Computed values

| Crystal | Space group | Case | Method | Remark | Result | observed |
|---|---|---|---|---|---|---|
| rutile germanium dioxide | - | (110) surface, slab thickness = 12.5 Å | PBEsol | - | IP 7.92 eV | - |
| W2S3Se | Cm | sheet, 1 layer | rev-vdW-DF2 | - | IP 5.52 eV | - |
| β-silicon carbide | - | (110) surface, H-passivated thin film, t = 4.6 Å | PBE | - | centre-to-centre vertical distance between the film's highest and lowest atoms other than hydrogen 3.064 Å; minimum interatomic distance excluding H atoms 1.875 Å | - |
| In$_3$PAsSb | Imm2, No. 44 | (010) surface, slab thickness = 8.7 Å | r²SCAN | doubtful: it includes the strain energy of another functional's geometry | surface formation energy 0.52 J/m^2 | - |
| tantalum diselenide | P6$_3$/mmc, No. 194 | - | PBE+D3(BJ) | - | V/N 20.9 Å³ per atom | volume 21.58 Å³/atom (diffraction) |
| SnGe2 | C2/m | (100) surface, 12.6 Å film, hydrogen-capped | PBEsol | - | centre-to-centre vertical distance between the film's highest and lowest atoms other than hydrogen 10.35 Å; minimum interatomic distance excluding H atoms 2.444 Å | - |
| Mn2ZrSnO6 | R3 | - | PBEsol | not the ground state; doubtful: it includes the strain energy of another functional's geometry | E$_{mix}$ (ref. MnZrO$_3$ and MnSnO$_3$, both R3c) 1.180 meV per atom | - |
| half-Heusler TiFeSb | - | - | BLYP | - | DOS near E$_F$ (about ±0.2 eV) 0.939 states/eV per atom; mean Fermi velocity ⟨v$_F$⟩ 2.108 10⁵ m/s; degree of spin polarisation around E$_F$ -71.22 %; maximum local spin moment 1.149 μB | - |
| zinc oxide | - | (100) surface slab, thickness ~11 Å, Cu replacing the outermost Zn atoms | PBEsol | - | nearest-neighbor distance averaged over all atoms 1.894 Å; thickness between the outermost atoms 8.688 Å; nearest-neighbor distance between a substituted site and the rest of the film 1.834 Å | - |
| Cd$_2$HgS$_3$ | Cm, No. 8 | Cl incorporated on the S sublattice (Cl$_{S}$) (next to 2 Cd and 2 Hg), 1 in every 15 substituted | MACE-MPA-0 (machine-learned potential) | - | substitution energy E$_{sub}$ -0.58 eV | - |
| TaMoS2Se2 | - | sheet | PBE | - | cell length a 3.345 Å; unit-cell parameter b 5.787 Å; thickness between the outermost atoms 3.354 Å | - |
| SnOS | P2$_1$3, No. 198 | (001) surface, slab thickness = 11.5 Å | HSEsol | - | E$_{vac}$ − E$_{CBM}$ 5.06 eV | - |